{"formula": "GaSbSeTe2", "case": "sheet", "xc": "HSE06@PBE", "remark": "doubtful", "CBM depth below vacuum [eV]": 4.86}
{"formula": "Sn2PbSi", "sg": "Pmm2", "case": "+1.5% biaxial strain in the (001) plane", "xc": "DFT-PBE", "remark": "doubtful", "average DOS within approximately ±0.2 eV of the Fermi level [states/eV per atom]": 0.141}
{"formula": "RuAl2", "sg": "I4/mmm", "xc": "PET-MAD-S 1.6 (machine-learned potential)", "E_f [eV per atom]": -0.75}
{"formula": "Tl2MoO6", "sg": "P-31m, #162", "xc": "PET-OMat-S (machine-learned potential)", "remark": "without LO-TO splitting", "ω_max(Γ) [cm⁻¹]": 710}
{"formula": "BaAg2TiSe4", "sg": "I222, #23", "case": "-2% equibiaxial strain in (010)", "xc": "DFT-PBEsol", "atomic volume [Å³/atom]": 25.6}
{"formula": "beta-NaFeO2-type MgSiN2", "xc": "PBE+D3", "hole effective mass (harmonic mean over directions) [m₀]": 1.394}
{"formula": "LiAl5S8", "sg": "F-43m", "xc": "DFT-PBE", "E_f [eV per atom]": -1.13}
{"formula": "CuBiNF", "sg": "R3m, #160", "case": "using the CuBiNH cell parameters", "xc": "rev-vdW-DF2", "Fermi velocity averaged over the Fermi surface [10⁵ m/s]": 2.059}
{"formula": "PdNi2", "sg": "C2/c, #15", "case": "-0.8% equibiaxial strain in (010)", "xc": "PET-OMat-S (machine-learned potential)", "E_strain [meV per atom]": 1.652, "mean in-plane stress σ_∥ (positive = tensile) [GPa]": -2.671}
{"formula": "Bi2Sb2Se3Te3", "sg": "Cm, #8", "case": "uniaxial strain ∥ [010]: -3%, transverse dimensions constant", "xc": "PBE+D3(BJ)", "average nearest-neighbor distance [angstrom]": 2.907, "d_min(Se–first shell) [angstrom]": 2.801, "maximum first-shell bond length around selenium [angstrom]": 2.892}
{"formula": "Cu", "sg": "Fm-3m, #225", "experimental value": "bulk modulus 140 GPa (293 K, soft)", "xc": "PET-OMat-S (machine-learned potential)", "bulk modulus B_0 [GPa]": 145}
{"formula": "SnSi4Ge5", "sg": "I-4, #82", "xc": "DFT-PBEsol", "remark": "without LO-TO splitting", "ω_max(Γ) [cm⁻¹]": 400}
{"formula": "CsCl-type TiZn", "case": "initial space group: Pmma", "xc": "MACE-MPA-0 (machine-learned potential)", "Hill-averaged Poisson ratio": 0.286}
{"formula": "Mn3NiN", "sg": "P4/mmm, #123", "xc": "DFT-PBEsol", "theoretical energy gap [eV]": 0.00}
{"formula": "α-SnSe", "case": "(100)-plane biaxial strain: -2.4%, cell clamped out of plane", "xc": "rev-vdW-DF2", "E_strain [meV per atom]": 9.504, "mean in-plane stress σ_∥ (positive = tensile) [GPa]": -2.440}
{"formula": "Sr2HfRuO6", "sg": "I4/m, #87", "xc": "revTPSS", "average DOS within approximately ±0.2 eV of the Fermi level [states/eV per atom]": 0.260, "electron spin polarization in an energy window around E_F [%]": -99.60, "maximum local spin moment [μ_B]": 1.419}
{"formula": "WCu", "sg": "R-3m, #166", "xc": "DFT-PBE", "atomic volume [Å³/atom]": 14.4}
{"formula": "AuCu3-type YIn3", "experimental value": "a = 4.6 Å (diffraction)", "xc": "DFT (LDA)", "density [g/cm³]": 7.811, "average nearest-neighbor distance [angstrom]": 3.194, "unit-cell edge length a [angstrom]": 4.517, "avg. NN distance at the In site (12 neighbors) [angstrom]": 3.194}
{"formula": "Sr2CaHf2O7", "sg": "I4mm", "xc": "DFT-PBE", "density [g/cm³]": 6.469, "average nearest-neighbor distance [angstrom]": 2.172, "unit-cell edge length a [angstrom]": 4.121, "unit cell dimension c [angstrom]": 20.68, "avg. NN distance at the Hf site (6 neighbors) [angstrom]": 2.068}
{"formula": "Nb2Ta3Ru3", "sg": "R-3m", "xc": "PW91", "atomic volume [Å³/atom]": 16.9}
{"formula": "Cd4S3Se", "sg": "P3m1, #156", "xc": "r²SCAN+D3(BJ)-ATM", "E_f [eV per atom]": -0.82}
{"formula": "MoSeTe", "case": "two-dimensional structure, in-plane uniaxial ε = +2.4%, ⊥ shortest lattice translation, other dimensions kept constant", "xc": "DFT-PBE", "E_strain [meV per atom]": 5.074, "2D uniaxial stress σ (positive in tension) [N/m]": 2.032}
{"formula": "tetrataenite (NiFe)", "xc": "DFT-PBEsol", "remark": "without LO-TO splitting", "ω_max(Γ) [cm⁻¹]": 299}
{"formula": "Ti2VSnSe8", "sg": "P-3m1, #164", "xc": "DFT-PBE", "average DOS within approximately ±0.4 eV of the Fermi level [states/eV per atom]": 0.411, "electron spin polarization in an energy window around E_F [%]": 35.10, "maximum local spin moment [μ_B]": 1.633}